Q: What does HSE06 give for AsBeCa2P (#36)?
A: The calculated bandgap is 0.3 eV.

Task: estimate the r2SCAN result for Na2O3Sn2 (#31).
Answer: calculated bandgap 1.6 eV

Task: estimate the r²SCAN+rVV10 result for GeSb (#164).
Answer: calculated bandgap 0.0 eV

Task: estimate the HSE06 result for OTeTh (#129).
Answer: calculated bandgap 1.4 eV
Experiment gives OTeTh (P4/nmm) an optical gap of 1.45 eV (at an unstated temperature, by optical absorption, on a single crystal).

Q: What does HSE06 give for CsN6Rb (#83)?
A: The calculated bandgap is 5.5 eV.

Q: What does HSE06 give for CsIO3 (#160)?
A: The calculated bandgap is 4.3 eV.
Experiment gives CsIO3 (R3m) a band gap of 4.2 eV (powder).

Q: What does HSE06 give for F6SnTi (#148)?
A: The calculated bandgap is 3.8 eV.

Q: What does r2SCAN give for Ca2HfZrN4 (R-3m)?
A: The calculated bandgap is 0.8 eV.

Q: What does HSE06 give for Na2TiO3 (C2/m)?
A: The calculated bandgap is 5.0 eV.

Q: What does DD-r²SCANH with spin-orbit coupling give for PbSeO4 (I41/a)?
A: The calculated bandgap is 5.2 eV.
Measurements on PbSeO4 (P21/c) find a band gap of 4.3 eV (powder, diffuse reflectance).

Task: estimate the PBEsol result for CuKSr (#164).
Answer: calculated bandgap 0.0 eV

Task: estimate the r2SCAN result for Fe2CoCu2Al4 (I4/mmm).
Answer: calculated bandgap 0.0 eV

Q: What does r2SCAN give for IrMnS4 (#14)?
A: The calculated bandgap is 0.0 eV.

Q: What does HSE06 with spin-orbit coupling give for S4Tl3V (#217)?
A: The calculated bandgap is 2.6 eV.
Experimentally, it has an optical gap of 1.8 eV (optical transmittance edge).

Task: estimate the DD-r²SCANH with spin-orbit coupling result for GaO4Sb (#65).
Answer: calculated bandgap 4.3 eV

Task: estimate the HSE06 result for Cs2Sb2Sn (#72).
Answer: calculated bandgap 1.2 eV

Task: estimate the HSE06 result for GaK2NaP2 (#72).
Answer: calculated bandgap 2.2 eV

Q: What does HSE06 give for pyrite-type O2Sn (#205)?
A: The calculated bandgap is 2.6 eV.
In the lab, O2Sn (rutile, P42/mnm) shows a band gap of 3.7 eV (0 K).

Task: estimate the HSE06 result for Na2O3Si (#36).
Answer: calculated bandgap 5.8 eV

Task: estimate the PBEsol result for Ir8Mg (#139).
Answer: calculated bandgap 0.0 eV

Task: estimate the HSE06 result for BrH4N phase IV.
Answer: calculated bandgap 5.5 eV

Task: estimate the HSE06 with spin-orbit coupling result for AuK2P (#63).
Answer: calculated bandgap 1.4 eV

Q: What does r2SCAN give for KNi2Po2 (I4/mmm)?
A: The calculated bandgap is 0.0 eV.

Q: What does HSE06 give for CsCuIn2S4 (#119)?
A: The calculated bandgap is 1.6 eV.